Simulation summary

| Compound | Symmetry | System | Functional | Remark | Result | measured |
|---|---|---|---|---|---|---|
| Sc2O3 | R-3c | - | MACE-MPA-0 (machine-learned potential) | - | shear modulus (Hill average) 83.25 GPa; Young's modulus (Hill average) 213.5 GPa; elastic constant C11 299.1 GPa; elastic constant C12 133.4 GPa; elastic constant C13 97.59 GPa; elastic constant C33 234.1 GPa | Sc2O3 (Ia-3): shear modulus = 90.52 GPa (sonic resonance), Young's modulus = 221 GPa |
| NbNiGe | Pnma | (100) slab, 6.2 Å thick film | LDA | - | density of states within about 0.2 eV of the Fermi level 1.186 states/eV per atom | - |
| Sr3ScRhO6 | R-3c | - | HSE06 | - | calculated widest gap near the Fermi level 4.210 eV; calculated gap between filled and empty levels 4.210 eV | - |
| tetragonal SrHfO3 | - | Hf-site Bi, substituted fraction x = 1/8 | optB86b-vdW | - | calculated widest gap near the Fermi level 2.149 eV; calculated gap between filled and empty levels 0.000 eV | undoped SrHfO3 (cubic perovskite, Pm-3m): band gap = 6.1 eV |
| MgZnS2 | I-42d | (110) slab, 3.9 Å thick film | PBEsol | - | electron affinity 3.3 eV | - |
| AgIn4 | I4/m | (001) slab, 9.8 Å thick film | N12 | doubtful: the cells may differ in a second way, such as a distortion that only some of them made, so their differences needn't come from the stated change | density of states within about 0.2 eV of the Fermi level 0.442 states/eV per atom | - |
| Ta2NbW5 | I4/mmm | (100) slab, 11.3 Å thick film | r2SCAN | - | mean distance to the nearest neighbour 2.732 Å; distance between the film's outermost nuclei 9.143 Å; shortest distance between two atoms 2.672 Å | - |
| ScHfZr6 | Amm2 | Hf-site vanadium, substituted fraction x = 1/4 | PBEsol | - | substitution energy 1.1 eV | - |
| Sc2ZrAl5 | I4/mmm | neutral Zr interstitial, 32-atom cell, from the pure elements | PET-OMat-S (machine-learned potential) | - | defect formation energy 2.2 eV | - |
| AgCuFe2O4 | P-6m2 | Ag-site Mn, substituted fraction x = 1/4 | HSE06 | - | calculated widest gap near the Fermi level 0.889 eV; calculated gap between filled and empty levels 0.284 eV; net spin moment of the cell 44 μB; largest spin moment on one atom 4.242 μB | - |
| YTaGe | P4/nmm | (100) slab, 6.0 Å thick film | HSE06 | - | calculated band gap 0.0 eV | - |
| HgGeSe | P3m1 | (11-20) slab, 5.9 Å thick film | HSE06 | - | calculated smallest direct gap 0.868 eV | - |
| Au3Te6BrCl2 | P1 | - | rVV10 | - | bulk modulus 35 GPa | - |
| Y3Ru2Au | P4/mmm | Li substituting for Au, 1 in 4 | r2SCAN | - | substitution energy 1.5 eV | - |
| Zr2CoGe | P21/m | (001) surface, 13.7 Å film | PBEsol | - | work function 3.0 eV | - |
| Mg4In2N | I41/amd | neutral Mg vacancy (11-fold site), 28-atom cell | v2-sregTM | - | density of states within about 0.4 eV of the Fermi level 0.264 states/eV per atom | - |
| ZrTi3Pt4Pd8 | I4/mmm | - | r2SCAN | - | energy of mixing from ZrPtPd2 and TiPtPd2 in the P4/mmm structure 3.874 meV/atom | - |
| CaNi4Sn2 | I4/mcm | (101) slab, 10.9 Å thick film | r2SCAN | - | mean distance to the nearest neighbour 2.518 Å; distance between the film's outermost nuclei 9.999 Å; shortest distance between two atoms 2.304 Å | - |
| Cu2STe | P4mm | two-dimensional (2D) nanosheet, 3-layer-thick film | rev-vdW-DF2 | - | density of states within about 0.2 eV of the Fermi level 0.688 states/eV per atom | - |
| CaPdBi | Pnma | - | PET-OMat-S (machine-learned potential) | - | volume 25 Å³/atom | - |
| TaRh2Zn | I4/mmm | (100) slab, 6.1 Å thick film | r2SCAN+SOC | - | surface energy 2.6 J/m2 | - |
| A15 Ta3Au | Pm-3n | Ta-site Zr, substituted fraction x = 1/24 | HSE06 | doubtful: it includes the strain energy of another functional's geometry | substitution energy -0.3 eV | - |
| Y8As4PSe3 | R-3m | neutral O interstitial, 32-atom cell | HISS | - | density of states within about 0.4 eV of the Fermi level 0.193 states/eV per atom | - |
| Zr2TiGe2 | P4/mbm | - | PBEsol | - | volume 18 Å³/atom | - |
| Ir3CoSi2 | Pmc2_1 | - | PBEsol | - | lattice constant a 3.913 Å; lattice constant b 7.521 Å; lattice constant c 5.175 Å; density 15.09 g/cm³; mean distance to the nearest neighbour 2.400 Å; shortest distance between two atoms 2.360 Å | - |
| Zr3FeCo2Ga3 | P-62m | - | MACE-MPA-0 (machine-learned potential) | - | energy of formation -0.5 eV/atom | - |
| Ba2MgGa7 | P-4m2 | Ba-site La, 10% La doping | r2SCAN | - | density of states within about 0.4 eV of the Fermi level 0.267 states/eV per atom | - |
| HfZr3V2N6 | P-1 | neutral N self-interstitial, 24-atom supercell, elemental reference states | rev-vdW-DF2 | doubtful: it includes the strain energy of another functional's geometry | defect formation energy 3.6 eV | - |
| SnGeSi4 | P3m1 | neutral Ge vacancy (next to 1 Ge and 3 Si), 36 atoms per supercell | PBEsol | - | density of states within about 0.4 eV of the Fermi level 0.178 states/eV per atom | - |
| Pd6Al5 | Immm | - | r2SCAN+rVV10+SOC | - | density of states within about 0.4 eV of the Fermi level 0.347 states/eV per atom | - |
| L10 CoPt | - | - | rMS-RPBEl | - | net moment 1.2 μB/atom | net moment = 1.2 μB/atom |
| La4AsTe3 | R-3m | neutral Te vacancy (site 2 of 2), 32-atom cell | HSE06 | - | density of states within about 0.4 eV of the Fermi level 0.461 states/eV per atom | - |